Calculated properties

We ran r2SCAN on Zn15Os(CO3)16 (R-3) and found that its shear modulus of elasticity is 59 GPa and its modulus of elasticity is 155 GPa.

We ran r2SCAN on the Mg-Ni-Cu compound Mg2Ni3Cu (R-3m, #166) and found that its shear modulus of elasticity is 62 GPa and its modulus of elasticity is 160 GPa.

We ran r2SCAN on the W-Pd compound W3Pd (P4/nmm, #129) and found that its shear modulus of elasticity is 107 GPa and its modulus of elasticity is 286 GPa.

When the lithium calcium lead oxide Li6Ca2PbO6 (R-3, #148) is calculated with r2SCAN, the shear modulus of elasticity is 61 GPa and the modulus of elasticity is 151 GPa.

When La(CO3)F (P-62c) is calculated with r2SCAN, the shear modulus of elasticity is 46 GPa and the modulus of elasticity is 120 GPa.

We ran r2SCAN on Ho2ScHfRe6Os2 (P3m1) and found that its shear modulus of elasticity is 69 GPa and its modulus of elasticity is 188 GPa.

We ran r2SCAN on Sr3Sn2Se2S3 (R-3m) and found that its shear modulus of elasticity is 30 GPa and its modulus of elasticity is 76 GPa.

When the iron platinum silicide Fe3Pt5Si (P4/mmm, #123) is calculated with r2SCAN, the shear modulus of elasticity is 90 GPa and the modulus of elasticity is 237 GPa.

We ran r2SCAN on LaC6N9 (Cmcm, #63) and found that its shear modulus of elasticity is 14 GPa and its modulus of elasticity is 35 GPa.

We ran r²SCAN+rVV10 on the barium indium chloride BaInCl (R-3m, #166) and found that its shear modulus of elasticity is 17 GPa and its modulus of elasticity is 45 GPa.

When Co2ThCAs (Cmcm, #63) is calculated with r2SCAN, the shear modulus of elasticity is 82 GPa and the modulus of elasticity is 208 GPa.

When karrooite (Ti2MgO5) (Cmcm, #63) is calculated with r²SCAN+U, the shear modulus of elasticity is 80 GPa and the modulus of elasticity is 208 GPa. When it is measured, the Young's modulus is 241 GPa (polycrystal).

When the cesium niobium oxide CsNb4O10 (C2/m, #12) is calculated with r2SCAN, the shear modulus of elasticity is 28 GPa and the modulus of elasticity is 71 GPa.

When the cobalt titanium oxide CoTi3O7 (P-1, #2) is calculated with r2SCAN, the shear modulus of elasticity is 86 GPa and the modulus of elasticity is 226 GPa.

When MgCs2P2S6 (P21/c, #14) is calculated with r²SCAN+rVV10, the shear modulus of elasticity is 10 GPa and the modulus of elasticity is 26 GPa.

When the cobalt aluminum telluride CoAlTe (C2/m, #12) is calculated with r²SCAN+rVV10, the shear modulus of elasticity is 21 GPa and the modulus of elasticity is 53 GPa.

When WScCN (P63mc, #186) is calculated with r2SCAN, the shear modulus of elasticity is 212 GPa and the modulus of elasticity is 514 GPa.

We ran PBEsol on the lanthanum gold antimonide La2AuSb4 (P-4m2, #115) and found that its shear modulus of elasticity is 31 GPa and its modulus of elasticity is 81 GPa.

When the magnesium zinc technetium telluride Mg12Zn3TcTe16 (I-43m, #217) is calculated with r2SCAN, the shear modulus of elasticity is 14 GPa and the modulus of elasticity is 39 GPa.

We ran r²SCAN+rVV10 on the gallium chloride Ga3Cl7 (Pna21, #33) and found that its shear modulus of elasticity is 6 GPa and its modulus of elasticity is 15 GPa.

We ran r²SCAN+rVV10 on ScAl2AsTe3 (P3m1) and found that its shear modulus of elasticity is 21 GPa and its modulus of elasticity is 54 GPa.

When the yttrium selenide Y2Se3 (C2/m, #12) is calculated with r2SCAN, the shear modulus of elasticity is 30 GPa and the modulus of elasticity is 73 GPa.

When CuAsTe (Pnma, #62) is calculated with r2SCAN, the shear modulus of elasticity is 23 GPa and the modulus of elasticity is 62 GPa.

We ran r²SCAN+rVV10 on the lead tin telluride Pb3SnTe4 (Pmm2, #25) and found that its shear modulus of elasticity is 24 GPa and its modulus of elasticity is 61 GPa.

We ran r2SCAN on KPtO3 (Pn-3) and found that its shear modulus of elasticity is 46 GPa and its modulus of elasticity is 119 GPa.

We ran r2SCAN on the strontium tantalum oxide Sr11Ta3O18 (P321, #150) and found that its shear modulus of elasticity is 51 GPa and its modulus of elasticity is 130 GPa.

We ran r2SCAN on Ac2SiSe (I41/amd, #141) and found that its shear modulus of elasticity is 35 GPa and its modulus of elasticity is 87 GPa.

When the lutetium gold oxide LuAu3O6 (C2/m, #12) is calculated with r2SCAN, the shear modulus of elasticity is 27 GPa and the modulus of elasticity is 70 GPa.

When the titanium nitride Ti9N10 (P-4, #81) is calculated with r2SCAN, the shear modulus of elasticity is 173 GPa and the modulus of elasticity is 425 GPa.

We ran r2SCAN on Zn6HgGe7F42 (R-3, #148) and found that its shear modulus of elasticity is 30 GPa and its modulus of elasticity is 71 GPa.

We ran r2SCAN on GaRu3GeAs (Amm2, #38) and found that its shear modulus of elasticity is 85 GPa and its modulus of elasticity is 227 GPa.

We ran r2SCAN on the strontium phosphide SrP3 (C2/m, #12) and found that its shear modulus of elasticity is 25 GPa and its modulus of elasticity is 66 GPa.